Computed values

* Ca2Si (Pnma), on the lattice of Sr2Si: r2SCAN computed band gap 0.6 eV [experiment: unstrained Ca2Si (Pnma): band gap 0.9 eV (298 K, from conductivity slope or optical absorption edge, not stated which)]
* ordered W₀.₅Mo₀.₅SeTe (P6̄m2), -1.2% biaxial strain in the (0001) plane: PBE computed band gap 0.5 eV
* ordered Ge₀.₁₂₅Si₀.₈₇₅C (R3m), +0.8% biaxial strain in the (0001) plane: r2SCAN+rVV10 computed band gap 1.7 eV
* ordered HfSn₀.₅Si₀.₅O₄ (P1̄), +1% biaxial strain in the (010) plane: PBE computed band gap 2.9 eV
* ordered In₀.₅Al₀.₅As₀.₅Sb₀.₅ (R3m), on the lattice of InGaAsSb: LDA (remark: doubtful: the gap is so narrow that the bands may be crossed or inverted) computed band gap 0.1 eV
* ordered BaSnSe₁.₅Te₁.₅ (Cm): PBEsol computed band gap 0.0 eV
* F2 P2 Pt1 Rh1 (P3m1), at 1.5 GPa: rev-vdW-DF2 computed band gap 0.0 eV
* ordered InGa₀.₅Al₀.₅O₃ (P6̄m2), -2.25% biaxial strain in the (0001) plane, other dimensions held: r2SCAN computed band gap 2.9 eV
* Cr2 Mn4 V1 W1 (R3̄m), +0.75% biaxial strain in the (0001) plane: revPBE computed band gap 0.0 eV
* ordered Sn₀.₂₅Ge₀.₅₆₂₅Si₀.₁₈₇₅ (Cm), -3% biaxial strain in the (100) plane, other dimensions held: PBE computed band gap 0.0 eV
* CaGa2P2 (P63/mmc): LDA computed band gap 0.0 eV
* ordered CdS₀.₂₅Se₀.₂₅Te₀.₅ (Pm), at 0.5 GPa: HSE06@PBE computed band gap 1.0 eV
* rock-salt NaCl (Fm-3m): GW (G0W0@LDA) computed band gap 8.2 eV [experiment: band gap 8.6 eV (298 K)]
* Cu3 Ni3 Sn2 (R3̄m), at 7.5 GPa: r2SCAN computed band gap 0.0 eV
* O4 Y2 Zn1 (I4/mmm), at 4 GPa: PW91 computed band gap 1.0 eV
* Al1 La2 O6 Ru1 (R3̄), -1% uniaxial strain along [0001]: r2SCAN computed band gap 0.0 eV
* monoclinic CoGe, +0.8% biaxial strain in the (001) plane: LDA computed band gap 0.0 eV [experiment: unstrained CoGe (P213): band gap 0 eV (metallic, no gap)]
* C2 Nb1 Sb1 (P6₃mc), at 1 GPa: PBE+D3(BJ) computed band gap 0.2 eV
* Mo2SSe3, sheet: LDA (VWN) computed band gap 1.5 eV
* 10H-SiC (P3m1): PBE computed band gap 2.0 eV [experiment: SiC (α, P63mc): band gap 3.03 eV (0 K)]
* In2B4N3P3 (Amm2), at 2 GPa: PBE+D3(BJ) computed band gap 0.3 eV
* As2 Ga2 In1 P1 (Imm2): PBE computed band gap 0.2 eV
* GaSe (P-6m2): PBEsol+D3(BJ)+SOC computed band gap 0.7 eV [experiment: band gap 2.0 eV (300 K)]
* Nb1 S7 Se1 W3 (Pm), +1.5% uniaxial strain along [010]: PBE+D3(BJ) computed band gap 0.0 eV
* Ba2 O6 Sn1 Zr1 (P4/mmm): SCAN computed band gap 2.9 eV [experiment: BaZr0.5Sn0.5O3 (alloy, Pm-3m): band gap 4.2 eV (UV-vis diffuse reflectance at room temperature)]
* Cu1 O2 Zn1 (P4mm): PBEsol computed band gap 0.0 eV
* ordered Sn₀.₅Si₀.₅O₂ (Cmmm): PBE computed band gap 2.1 eV
* ordered Ga₀.₇₅Al₀.₂₅N (P3m1), +1.2% biaxial strain in the (10-10) plane: HSE06@PBE computed band gap 3.4 eV [experiment: Ga0.75Al0.25N (alloy): optical gap 4.2 eV (film, nanostructure, 10 K, approximate absorption edge, waveguide layer in GaN quantum dot heterostructure, photoluminescence excitation)]
* Hf1 Mo5 N6 (P3̄1m): LDA computed band gap 0.0 eV
* Mg2SSe (P-4m2): LDA computed band gap 2.8 eV
* Cu2 Ni1 Sn1 (Amm2), +2.25% uniaxial strain along [100], other dimensions held: PBEsol computed band gap 0.0 eV
* ordered Cd₀.₅Hg₀.₅Se (P4̄m2), +1% biaxial strain in the (001) plane, other dimensions held: r2SCAN (remark: doubtful: so small a gap may close between the k-points) computed band gap 0.1 eV